{"compound": "MoFeP", "space_group": "Pnma", "system": "(100) surface, 11.7 Å film", "method": "DFT (PBEsol)", "remark": "doubtful", "WF [eV]": 4.85}
{"compound": "Ba2Sn", "space_group": "Pnma", "system": "(010) surface, 11.1 Å film", "method": "WC", "remark": "doubtful: it includes the strain energy of another functional's geometry", "surface energy per unit area [J m⁻²]": 0.48}
{"compound": "SrGeMoO6", "space_group": "P312", "system": "(11-20) surface, 10.3 Å film", "method": "HSE06@PBE", "VBM depth below vacuum [eV]": 8.42}
{"compound": "rhombohedral InGaSe2", "space_group": "#160", "method": "PBEsol+D3(BJ)", "remark": "doubtful: it includes the strain energy of another functional's geometry", "heat of formation [eV per atom]": -0.44}
{"compound": "hexagonal WN (11-20) surface", "space_group": "#187", "system": "d_slab = 7.2 Å", "lab value": "WN (phase not stated): work function 5 eV (capacitor top electrode material)", "method": "DFT (PBE)", "WF [eV]": 4.52}
{"compound": "VWGe2Si2", "space_group": "Amm2", "method": "r2SCAN meta-GGA", "electronic density of states near the Fermi level (within about 0.4 eV) [states/eV per atom]": 0.325}
{"compound": "orthorhombic MoP2", "space_group": "#36", "lab value": "a = 3.13, b = 11.12 Å (single crystal, single-crystal X-ray diffraction, on the paper's own axes)", "method": "DFT (PBE)", "lattice constant a [angstrom]": 3.161, "unit cell dimension b [angstrom]": 11.22, "unit-cell edge length c [angstrom]": 5.005, "crystallographic density D_x [g/cm^3]": 5.908, "mean NN distance [angstrom]": 2.277, "shortest nearest-neighbor distance [angstrom]": 2.173}
{"compound": "romarchite (SnO)", "method": "LAK", "electronic density of states near the Fermi level (within about 0.4 eV) [states/eV per atom]": 0.029}